DFT results

Within r2SCAN+rVV10, CuMnP2S6 in C2 is found to have a largest atomic moment of 4.17 μB, a magnetisation of 0.00 T and a lead of parallel spins over the best other order of -12 meV per magnetic atom.

Within PBEsol, ScFeC2 in P4/nmm (remark: the magnetic order is undecided) is found to have a largest atomic moment of 0.93 μB, a magnetisation of 0.00 T, a size of the spin polarisation at Fermi level of 0.0 % and a lead of parallel spins over the best other order of -4 meV per magnetic atom.

BiNi3S2 in I4/mmm was studied in r²SCAN (remark: the magnetic order is undecided), where its largest atomic moment equals 0.72 μB, its magnetisation equals 0.17 T, its size of the spin polarisation at Fermi level equals 33 % and its lead of parallel spins over the best other order equals 1 meV per magnetic atom.

RbScBrCl2 in Cmcm was studied in PBE, where its largest atomic moment equals 0.11 μB, its magnetisation equals 0.01 T, its size of the spin polarisation at Fermi level equals 56 % and its lead of parallel spins over the best other order equals 2 meV per magnetic atom.

UZrC2 in R-3m was studied in r²SCAN, where its largest atomic moment equals 0.84 μB, its magnetisation equals 0.00 T, its size of the spin polarisation at Fermi level equals 0.0 % and its lead of parallel spins over the best other order equals -21 meV per magnetic atom.

CoF2 in P4_2/mnm was studied in HSE06, where its largest atomic moment equals 2.65 μB, its magnetisation equals 0.00 T and its lead of parallel spins over the best other order equals -12 meV per magnetic atom. Experimentally, CoF2 (P42/mnm) has an ordered moment of 2.57 μB (for Co, at a low temperature).

Sc3CoC4 in Immm was studied in r²SCAN, where its largest atomic moment equals 0.56 μB, its magnetisation equals 0.00 T, its size of the spin polarisation at Fermi level equals 0.0 % and its lead of parallel spins over the best other order equals -6 meV per magnetic atom.

Within r²SCAN, U2Os3Ga in P63/mmc is found to have a largest atomic moment of 1.56 μB, a magnetisation of 0.29 T, a size of the spin polarisation at Fermi level of 22 % and a lead of parallel spins over the best other order of 11 meV per magnetic atom.

CsNb3S6 in P1 was studied in r²SCAN, where its largest atomic moment equals 0.20 μB, its magnetisation equals 0.00 T and its size of the spin polarisation at Fermi level equals 5 %.

ScZrTiAl3 in R-3m was studied in r²SCAN, where its largest atomic moment equals 0.78 μB, its magnetisation equals 0.15 T and its size of the spin polarisation at Fermi level equals 12 %.

Within r²SCAN, Ni(OH)2 in Cm is found to have a largest atomic moment of 1.63 μB, a magnetisation of 0.00 T and a lead of parallel spins over the best other order of -31 meV per magnetic atom. As measured, Ni(OH)2 (beta, brucite type, P-3m1) has an ordered moment of 2 μB (powder, for Ni, neutron diffraction).

Within LDA, Sc5B6 in P-6m2 is found to have a largest atomic moment of 0.22 μB, a magnetisation of 0.04 T, a size of the spin polarisation at Fermi level of 14 % and a lead of parallel spins over the best other order of 0.0 meV per magnetic atom.